Calculated properties

## Mn2FeP2O8 (P21/c)
PBE+U results
lattice constant a: 6.241 Å
lattice constant b: 4.899 Å
lattice constant c: 10.72 Å
β of the conventional cell: 90.40 °

## ordered CdSe₀.₅Te₀.₅ (R3m), -2% biaxial strain in the (0001) plane
DFT-PBE results
lattice constant a: 4.442 Å
lattice constant c: 22.56 Å
density: 5.575 g/cm³
mean distance to the nearest neighbour: 2.713 Å
shortest distance from Cd to its first shell of neighbours: 2.671 Å
longest distance from Cd to its first shell of neighbours: 2.855 Å

## shandite-type In₂Ni₃S₂
DFT-PBE results
lattice constant a: 5.433 Å
lattice constant c: 13.64 Å
density: 6.712 g/cm³
mean distance to the nearest neighbour: 2.332 Å
experimental value: a = 5.365, c = 13.541 Å (powder XRD)

## TaSi₂CGe₂ (P3m1)
DFT-PBEsol results
lattice constant a: 3.081 Å
lattice constant c: 11.23 Å
density: 7.093 g/cm³
mean distance to the nearest neighbour: 2.187 Å

## ordered Hf₀.₅Zr₀.₂₅Ti₀.₂₅O₂ (Pm)
DFT-PBEsol results
lattice constant a: 5.323 Å
lattice constant b: 3.393 Å
lattice constant c: 7.572 Å
density: 7.829 g/cm³
mean distance to the nearest neighbour: 2.020 Å
β of the conventional cell: 104.5 °

## Sb2Ni4O9 (P21)
PBE+U results
lattice constant a: 6.102 Å
lattice constant b: 8.328 Å
lattice constant c: 7.928 Å
β of the conventional cell: 91.40 °

## orthorhombic tridymite (silicon dioxide) (C222₁), +1.5% biaxial strain in the (001) plane
DFT-PBEsol results
lattice constant a: 5.075 Å
lattice constant b: 9.015 Å
lattice constant c: 8.323 Å
density: 2.096 g/cm³
mean distance to the nearest neighbour: 1.615 Å
shortest distance from Si to its first shell of neighbours: 1.610 Å
experimental value: SiO2 (C2221): a = 5.034, b = 8.755, c = 8.212 Å (diffraction, on the paper's own axes); unstrained SiO2 (α-tridymite, C2221): density 2.26 g/cm³

## Sn₈Ni₃La₄ (Pmm2)
DFT-PBE results
lattice constant a: 4.560 Å
lattice constant b: 4.566 Å
lattice constant c: 18.06 Å

## ordered Sn₀.₆₂₅Ge₀.₃₇₅ (P4̄3m)
DFT-PBEsol results
lattice constant a: 6.226 Å
density: 5.584 g/cm³
mean distance to the nearest neighbour: 2.683 Å

## TaS₂ (tantalum(IV) sulfide), two-dimensional (2D) nanosheet
DFT-PBEsol results
lattice constant a: 3.328 Å
mean distance to the nearest neighbour: 2.460 Å
height between the outermost atoms: 3.074 Å
shortest distance from Ta to its first shell of neighbours: 2.460 Å
longest distance from Ta to its first shell of neighbours: 2.460 Å

## Ti2VTa2C5 (R-3m), +3% biaxial strain in the (0001) plane
DFT-PBE results
lattice constant a: 3.184 Å
lattice constant c: 36.95 Å
density: 8.731 g/cm³
mean distance to the nearest neighbour: 2.201 Å
shortest distance from C to its first shell of neighbours: 2.165 Å
longest distance from C to its first shell of neighbours: 2.251 Å

## hexagonal tungsten disilicide, +1% biaxial strain in the (11-20) plane
DFT-r2SCAN results
lattice constant a: 4.610 Å
lattice constant c: 6.679 Å
density: 9.800 g/cm³
mean distance to the nearest neighbour: 2.583 Å
shortest distance from W to its first shell of neighbours: 2.595 Å
longest distance from W to its first shell of neighbours: 2.698 Å
experimental value: unstrained WSi2 (CrSi2 type (C40), P6222): density 10.12 g/cm³ (X-ray density); unstrained WSi2 (CrSi2 type, hexagonal, P6222): a = 4.614, c = 6.414 Å (300 K)

## CuPt-ordered In2AsSb (R3m)
DFT-PBEsol results
lattice constant a: 4.460 Å
lattice constant c: 21.88 Å
density: 5.633 g/cm³
mean distance to the nearest neighbour: 2.686 Å
shortest distance from As to its first shell of neighbours: 2.637 Å
longest distance from As to its first shell of neighbours: 2.696 Å

## MnTe₂ (manganese ditelluride) (Pa3̄)
DFT-PBE results
lattice constant a: 6.653 Å
density: 6.996 g/cm³
mean distance to the nearest neighbour: 2.739 Å
shortest distance from Te to its first shell of neighbours: 2.739 Å
longest distance from Te to its first shell of neighbours: 2.739 Å
experimental value: a = 6.95 Å (C2 (pyrite type), diffraction), density 6.15 g/cm³ (from lattice constant)

## Zn₆MgO₇ (Cm), +0.5% biaxial strain in the (001) plane
DFT-PBE results
lattice constant a: 10.90 Å
lattice constant b: 3.292 Å
lattice constant c: 9.725 Å
density: 5.054 g/cm³
mean distance to the nearest neighbour: 2.000 Å
shortest distance from O to its first shell of neighbours: 1.984 Å

## Hf₄SO₇ (P1)
DFT (LDA) results
lattice constant a: 5.104 Å
lattice constant b: 5.147 Å
lattice constant c: 5.321 Å
density: 10.33 g/cm³
mean distance to the nearest neighbour: 2.085 Å
shortest distance from Hf to its first shell of neighbours: 1.988 Å

## ordered Mg₀.₅Zn₀.₅O (P4mm)
DFT-PBEsol results
lattice constant a: 3.004 Å
lattice constant c: 12.71 Å
density: 5.285 g/cm³
mean distance to the nearest neighbour: 2.110 Å
shortest distance from Mg to its first shell of neighbours: 2.095 Å
longest distance from Mg to its first shell of neighbours: 2.124 Å

## MoWTaP₃ (P3m1), +4.5% uniaxial strain along [0001]
DFT (LDA) results
lattice constant a: 3.164 Å
lattice constant c: 10.06 Å
density: 10.54 g/cm³
mean distance to the nearest neighbour: 2.468 Å
shortest distance from W to its first shell of neighbours: 2.454 Å
longest distance from W to its first shell of neighbours: 2.463 Å

## Pb₆S₃Se₂Te (P4/mmm)
DFT-PBE results
lattice constant a: 4.395 Å
lattice constant c: 18.36 Å
density: 7.611 g/cm³
mean distance to the nearest neighbour: 3.033 Å

## AlB₂N₃ (Cmcm), at 4 GPa
rev-vdW-DF2 results
lattice constant a: 2.664 Å
lattice constant b: 14.34 Å
lattice constant c: 6.035 Å
density: 2.612 g/cm³
mean distance to the nearest neighbour: 1.485 Å
shortest distance from Al to its first shell of neighbours: 1.717 Å

## 1T-MnLi₂O₂, +1% uniaxial strain along [0001]
DFT-PBEsol results
lattice constant a: 3.161 Å
lattice constant c: 5.286 Å
density: 3.660 g/cm³
mean distance to the nearest neighbour: 1.995 Å
shortest distance from Li to its first shell of neighbours: 1.935 Å
longest distance from Li to its first shell of neighbours: 2.056 Å
experimental value: unstrained MnLi2O2 (P-3m1): a = 3.195, c = 5.303 Å (diffraction)

## spinel CdIn2Se4 (Fd-3m), +1.6% uniaxial strain along [111]
DFT-PBE results
lattice constant a: 11.61 Å
density: 5.591 g/cm³
mean distance to the nearest neighbour: 2.730 Å
shortest distance from In to its first shell of neighbours: 2.790 Å
longest distance from In to its first shell of neighbours: 2.797 Å
mean transverse strain: -0.402 %
experimental value: unstrained CdIn2Se4 (tetragonal pseudocubic, P-42m): density 5.54 g/cm³

## CuIrAs₂I₂ (P2₁/c), at 8 GPa
PBE+D3(BJ) results
lattice constant a: 6.113 Å
lattice constant b: 6.185 Å
lattice constant c: 6.239 Å
density: 9.287 g/cm³
mean distance to the nearest neighbour: 2.510 Å
shortest distance from Ir to its first shell of neighbours: 2.529 Å

## ordered PtGe₀.₂₅Si₀.₇₅ (Pm), -0.8% uniaxial strain along [010]
DFT-PBE results
lattice constant a: 5.730 Å
lattice constant b: 3.619 Å
lattice constant c: 6.067 Å
density: 12.37 g/cm³
mean distance to the nearest neighbour: 2.448 Å
shortest distance from Pt to its first shell of neighbours: 2.422 Å

## CaFe2Si2O8 (P-3c1)
PBE+U results
lattice constant a: 5.279 Å
lattice constant c: 15.18 Å

## SnMoTe4 (P3m1), at 4 GPa
rev-vdW-DF2 results
lattice constant a: 3.578 Å
lattice constant c: 13.88 Å
density: 7.827 g/cm³
mean distance to the nearest neighbour: 2.879 Å
mean distance from the Te site to its 3 nearest neighbours: 2.881 Å

## CdHgZn2S4 (Cm), -2% biaxial strain in the (100) plane
DFT-PBEsol results
lattice constant a: 13.47 Å
lattice constant b: 3.871 Å
lattice constant c: 6.694 Å
density: 5.519 g/cm³
mean distance to the nearest neighbour: 2.358 Å
shortest distance from Hg to its first shell of neighbours: 2.487 Å

## Hg₅CdS₆ (Pm), -2.25% biaxial strain in the (001) plane
DFT-PBE results
lattice constant a: 7.157 Å
lattice constant b: 4.137 Å
lattice constant c: 10.56 Å
density: 6.946 g/cm³
mean distance to the nearest neighbour: 2.560 Å
shortest distance from Hg to its first shell of neighbours: 2.563 Å

## ordered Ge₀.₅Si₀.₅O₂ (C2), at 9 GPa
DFT-PBEsol results
lattice constant a: 4.381 Å
lattice constant b: 8.605 Å
lattice constant c: 7.811 Å
density: 3.715 g/cm³
mean distance to the nearest neighbour: 1.638 Å
shortest distance from Si to its first shell of neighbours: 1.597 Å

## NbInC₂ (P6₃mc), +2.4% biaxial strain in the (11-20) plane
DFT-PBEsol results
lattice constant a: 3.580 Å
lattice constant c: 11.55 Å
density: 6.142 g/cm³
mean distance to the nearest neighbour: 2.062 Å
shortest distance from C to its first shell of neighbours: 1.957 Å
longest distance from C to its first shell of neighbours: 2.376 Å

## ordered W₀.₇₅Mo₀.₂₅SSe (Pmm2)
PBE+D3(BJ) results
lattice constant a: 3.213 Å
lattice constant b: 12.46 Å
lattice constant c: 5.565 Å
density: 8.137 g/cm³
mean distance to the nearest neighbour: 2.469 Å
shortest distance from W to its first shell of neighbours: 2.420 Å

## VScSr₃O₆ (C2/c)
PBE+U results
lattice constant a: 9.304 Å
lattice constant b: 9.891 Å
lattice constant c: 6.768 Å
β of the conventional cell: 94.40 °